DFT results

trigonal C2 Ge2 Pb1 Si3 in P3m1, No. 156, at a pressure of 6 GPa by DFT (LDA) (remark: doubtful: the k-mesh, or the interpolation on it, may be too coarse) -> density of states within about 0.2 eV of the Fermi energy 0.175 states/eV per atom
rock-salt InN by revTPSS (remark: doubtful) -> density of states within about 0.2 eV of the Fermi energy 0.013 states/eV per atom
cubic CdZrO$_{3}$ by DFT (LDA) -> density of states within about 0.2 eV of the Fermi energy 0.249 states/eV per atom
S2 Se4 Ti3, nanosheet by DFT (LDA) -> density of states within about 0.2 eV of the Fermi energy 0.283 states/eV per atom
K in Im-3m by r2SCAN+D3(BJ)+SOC -> density of states within about 0.2 eV of the Fermi energy 0.686 states/eV per atom, average Fermi velocity 9.143 10⁵ m/s, Hill shear modulus 1.37 GPa, aggregate Young's modulus Y (VRH) 3.66 GPa, elastic tensor component C$_{11}$ 4.26 GPa, elastic tensor component C$_{12}$ 3.33 GPa; vs experiment: shear modulus = 1.3 GPa (bcc), Young's modulus = 3.4 GPa, C11 = 3.7 GPa (300 K), C12 = 3.14 GPa (A2, single crystal, 298 K, adiabatic)
trigonal Hf1 Mo1 S2 Te2 in P3m1, No. 156, (0001) biaxial strain, ε = -1.6% by DFT-PBEsol -> density of states within about 0.2 eV of the Fermi energy 0.439 states/eV per atom
orthorhombic Ni-Ag compound NiAg$_{2}$ in Immm, No. 71, at the lattice parameters of NiCu$_{2}$ by DFT (LDA) -> density of states within about 0.2 eV of the Fermi energy 0.344 states/eV per atom, average Fermi velocity 7.725 10⁵ m/s
YIn2GaN4 in I4/mmm by DFT-PBEsol (remark: doubtful) -> density of states within about 0.2 eV of the Fermi energy 0.008 states/eV per atom
orthorhombic K1 O1 Se1 Ti1 in Pmm2, No. 25, (100) biaxial strain, ε = +0.75% by DFT-PBE -> density of states within about 0.2 eV of the Fermi energy 0.506 states/eV per atom, average Fermi velocity 1.916 10⁵ m/s, spin polarisation of the electronic states near the Fermi level 96.65 %, maximum local spin moment 0.815 Bohr magnetons
L12 FePd3 in Pm-3m by DFT-PBEsol -> density of states within about 0.2 eV of the Fermi energy 0.945 states/eV per atom, average Fermi velocity 2.936 10⁵ m/s, spin polarisation of the electronic states near the Fermi level -47.71 %, maximum local spin moment 3.248 Bohr magnetons; vs experiment: ordered moment = 2.86 μB (Cu3Au type, for Fe)
CrVS4 in P-6m2 by vdW-DF-C09 -> density of states within about 0.2 eV of the Fermi energy 0.446 states/eV per atom, spin polarisation of the electronic states near the Fermi level -14.01 %, maximum local spin moment 0.388 Bohr magnetons
monoclinic platinum ruthenium nickel silicide PtRuNi$_{2}$Si$_{4}$ in Pm, No. 6 by DFT-PBE -> density of states within about 0.2 eV of the Fermi energy 0.243 states/eV per atom
trigonal zirconium chromium nitride ZrCr$_{2}$N$_{3}$ in P$\bar{3}$m1, No. 164 by optB86b-vdW -> density of states within about 0.2 eV of the Fermi energy 0.358 states/eV per atom, spin polarisation of the electronic states near the Fermi level 11.91 %, maximum local spin moment 2.392 Bohr magnetons
TaNb in P4/nmm, -2% biaxial strain in the (001) plane by DFT-PBE -> density of states within about 0.2 eV of the Fermi energy 1.435 states/eV per atom, strain energy 10.28 meV per atom, mean in-plane stress (negative in compression) -4.846 GPa
monoclinic Co-Ni-Cu compound Co$_{3}$Ni$_{4}$Cu in P2/m, No. 10 by WC -> density of states within about 0.2 eV of the Fermi energy 1.272 states/eV per atom, spin polarisation of the electronic states near the Fermi level -73.02 %, maximum local spin moment 1.725 Bohr magnetons
hexagonal As1 F2 Ge1 K1 in P$\bar{6}$m2, No. 187, at a pressure of 1.5 GPa by revPBE -> density of states within about 0.2 eV of the Fermi energy 0.537 states/eV per atom